Simulation summary

GGA-PBEsol gives Mo2GaN (P63/mmc) a net spin moment of 0.0 μB per atom.
r²SCAN gives a (100)-oriented surface of Ga4 In20 Pd1 Rh11 Te4 (No. 38) a specific surface energy of 0.9 J/m2.
r2SCAN+rVV10 predicts that the (104) surface of Na4Li3Ba8AgTe8F8 (Pmm2) has a specific surface energy of 0.5 J/m2.
r²SCAN gives LiThCu4 (Cmmm) a net spin moment of 0.0 μB per atom.
r2SCAN+U gives Y11BeW12O48 (P1) a B0 of 123 GPa.
r²SCAN gives a (022̄1)-oriented surface of Fe1 Tc1 Ti2 (No. 166) a specific surface energy of 2.7 J/m2.
r2SCAN+rVV10 gives Ac2 Co1 Ge1 (No. 160) a theoretical bandgap energy of 0.0 eV.
HSE predicts that La2 Mg1 O2 Se2 (No. 137) has a theoretical bandgap energy of 3.5 eV.
In experiments on ScB2 (P6/mmm), the work function is 2.9 eV (Richardson constant 4.6, thermionic emission). r²SCAN gives a (101̄2)-oriented surface of AlB2-type ScB₂ (No. 191) a work function Φ of 3.9 eV.
r2SCAN+rVV10, against HSE06's band edges gives the point defect Hᵢ in Cs1 Pd2 S3 (No. 166) a defect donor level below the conduction band edge of 0.89 eV, an acceptor transition level relative to the valence band maximum of 1.69 eV, a deepest defect energy level (above the VBM or below the CBM, whichever is closer) of 0.89 eV and a ΔE_form(H_i, q = +1) at the VBM of 0.12 eV.
r2SCAN+D4 predicts that Cl2 Nb2 O11 Ta3 (No. 38) has a mass per unit volume of 5.75 g/cm^3 and a DOS at EF of 0.196 per eV per atom.
r²SCAN gives Ag6Re2O8TeSe (P21) a volume of 21 Å^3/atom.
r2SCAN+rVV10 predicts that a (0001)-oriented surface of Sb7 Te1 (No. 166) has a work function Φ of 4.3 eV.
In experiments on LiLa2RuO6 (P21/c), the volume is 12.20 Å³/atom (diffraction). HSE predicts that LiLa2RuO6 (P21/c) has a volume of 12 Å^3/atom.
r²SCAN gives Cu11 La12 Sb16 (No. 81) an enthalpy of formation of -1.0 eV/atom.
r²SCAN predicts that Al4 Ca1 Co2 Y1 (No. 11) (remark: the magnetic order is undecided) has a net spin moment of 0.0 μB per atom.
LDA gives Ca1 O5 Pt1 Si1 (No. 2) (compare: mixture) a V0 (LDA) of 11.06 Å^3/atom and a formation energy in the local density approximation of -2.381 eV/atom.
r²SCAN predicts that Al1 Mo1 O12 P3 (No. 148) has an enthalpy of formation of -2.4 eV/atom.
r2SCAN with the RPA's correction predicts that the point defect V(C)× in C2 Ti1 W1 (No. 166) has a formation energy of a neutral vacancy of the highest-electronegativity element, including the random phase approximation correction of 0.57 eV.
r²SCAN predicts that Ba4 Cs2 Ge6 Hf2 N17 Sc20 (No. 139) has a B0 of 53 GPa.
r2SCAN+rVV10 gives Bi2 O6 Y1 (No. 139) a net spin moment of 0.0 μB per atom.
the Bethe-Salpeter equation (on r2SCAN's bands) gives BiB3O6 (C2) (gap: HSE06) a BSE-calculated electron–hole binding energy of the lowest-lying spin-singlet exciton of 0.843 eV, a splitting between the lowest singlet and the lowest bright exciton of 0.000 meV, an energy spacing from the lowest singlet exciton (S1) to the first nondark one of 0.000 meV, a first bright exciton's total oscillator strength of 2.04 per nm³, a f_osc (first bright exciton, optimal polarization) of 6.1 per nm³ and an E(S1) − E(T1) of 621.5 meV.
r²SCAN predicts that the (011) surface of Na7Be8MnSiO4(AsO4)7 (C2) has a specific surface energy of 0.7 J/m2.
vdW-DF-cx gives B1 P4 Rb1 Si3 (No. 11) a theoretical bandgap energy of 1.5 eV.